Crystal & Symmetry & System & Theory & Result & measured \\
\hline
hexagonal GaS & P6$_3$mc, no. 186 & - & PBE+D3(BJ) & calculated band gap 1.54 eV & GaS (phase not stated): band gap = 2.5 eV (indirect, bulk) \\
full-Heusler CoFe$_2$Ga & Fm$\bar{3}$m, no. 225 & - & PET-OMat-S (machine-learned potential) & formation energy -0.04 eV atom⁻¹ & - \\
Si3GeAs4SeO & P1 & - & PBEsol & calculated direct band gap 0.672 eV & - \\
rhombohedral ordered In$_{0.2}$Al$_{0.8}$P & R3m, no. 160 & - & SCAN & formation energy -0.65 eV atom⁻¹ & - \\
monoclinic O$_6$Si$_2$Ti & C2, no. 5 & - & PBE & mean atomic volume 15.3 Å³/atom & - \\
hexagonal HfN$_2$Nb & P$\bar{6}$m2, no. 187 & - & PBEsol & mean atomic volume 11.1 Å³/atom & - \\
TaC & F-43m & - & r2SCAN+rVV10 & density of electronic states g(E) within roughly 0.2 eV on either side of the Fermi level 0.317 states/eV per atom; average band velocity magnitude at E$_F$ 7.647 10⁵ m/s; G$_{Hill}$ 91.85 GPa; polycrystalline Young's modulus (Hill) 244.4 GPa; energy relative to the rock-salt phase 533.2 meV per atom & TaC (Fm-3m): shear modulus = 216 GPa (room-temperature experiment of Brown et al. 1966), Young's modulus = 560 GPa \\
In4PAs3 & P-43m & +0.8% uniaxial strain along [111] & PBEsol & minimum optical phonon frequency ω$_{min}$ at the Γ point (imaginary modes negative) 50.83 1/cm & - \\